RbSrBi (space group P4/nmm) | r²SCAN | heat of formation: -0.87 eV/atom
CuHgO2 (space group I4_1/a), species: H2 | r²SCAN | energy release (−ΔE) on reactive uptake of H2: 2.33 eV per molecule | first-step H2 uptake by mass: 0.68 %
LiN (space group Immm) | r²SCAN | mass density: 2.02 g cm⁻³ | energy above the lowest-energy combination of other phases: -70 meV per atom | cohesive energy (E_coh): 3.56 eV/atom | total DOS at the Fermi energy: 0.15 per eV per atom
CoO (space group P6_3/mmc) | r2SCAN+U | V/N: 9.7 Å³/atom [expt.: CoO (Fm-3m): volume 9.68 Å³/atom (diffraction)]
PbReO3 (space group Imma) | r²SCAN | magnetization M: 0.00 μ_B/atom
Ti3Nb3Sn2 (space group R32) | GGA-PBE | shear elastic modulus: 20 GPa | E-modulus: 58 GPa
niccolite (NiAs) | r²SCAN | mass density: 7.87 g cm⁻³ | energy above the lowest-energy combination of other phases: 8 meV per atom | cohesive energy (E_coh): 4.05 eV/atom | total DOS at the Fermi energy: 0.46 per eV per atom [expt.: density 7.784 g/cm³ (niccolite, 298 K)]
half-Heusler ZrCoSb (space group F-43m) | r²SCAN | magnetization M: 0.00 μ_B/atom
CsCo2F7 (space group Pmc2_1) | r2SCAN+U | maximum local magnetic moment: 3.09 μ_B | magnetization: 0.00 T | energy of the lowest non-ferromagnetic order relative to the ferromagnetic state: -127 meV per magnetic atom
AgAl3S5 (space group P1) | DD-r2SCANH with spin-orbit coupling | smallest vertical gap relative to the band gap Eg, both from DD-r2SCANH: 0.15 eV
Sc2Au2Tl (space group P4/mbm) | the RPA on formation and cohesion (on PBEsol's orbitals) | atomisation energy per atom within the random phase approximation (RPA): 3.83 eV/atom | formation energy from exact exchange plus RPA correlation (EXX+RPA): -0.67 eV/atom
inverse spinel MgIn2O4 (space group Imma) | r²SCAN | mass density: 6.02 g cm⁻³ | energy above the lowest-energy combination of other phases: 33 meV per atom | cohesive energy (E_coh): 4.69 eV/atom
Na4CuAgAs2 (space group C2/m) | r²SCAN | heat of formation: -0.47 eV/atom
SbI3Br2Cl6 (space group P-1) | r2SCAN+D4 | V/N: 33.9 Å³/atom
LiCo2BS4 (space group Pmn2_1) | r²SCAN | heat of formation: -0.70 eV/atom
Sr2La2O5 (space group Cmcm) | r²SCAN | magnetization M: 0.00 μ_B/atom